DFT results

Formula	Space group	Case	Theory	Volume [Å³ per atom]	observed
HfTiSi4	Amm2	-0.5% uniaxial strain along [001]	PET-MAD-S 1.6 (machine-learned potential)	15	-
Sn2SSe	R-3m, no. 166	-	PBE	26	-
InGaNAs	P3m1	+3.6% uniaxial strain along [1-100]	PBEsol	19	-
In8N5P3	P3m1, no. 156	-	PET-OMat-S+D3(BJ) (machine-learned potential)	19	-
GeSnO3	Pm-3m	-	PBE	13	-
WMo6C7	P-6m2, no. 187	at a pressure of 6 GPa	PBE	10	-
Sr4ZrTi3O12	Pmmm, no. 47	at a pressure of 2 GPa	r2SCAN	12	-
TaC	F-43m	-	PBEsol	14	TaC (Fm-3m): volume 11.04 Å³/atom (diffraction)
silver antimony telluride	R-3m, no. 166	-	PBEsol	27	AgSbTe2 (P4/mmm): volume 27.91 Å³/atom (293 K, diffraction)
CuMgSe2	R3m, no. 160	-	PET-OMat-S (machine-learned potential)	24	-
SrMgSeTe	R3m	-	revPBE+D3(BJ)	27	-
Zr2Ir	I4/mcm	-0.5% biaxial strain in the (001) plane	PET-MAD-S 1.6 (machine-learned potential)	20	-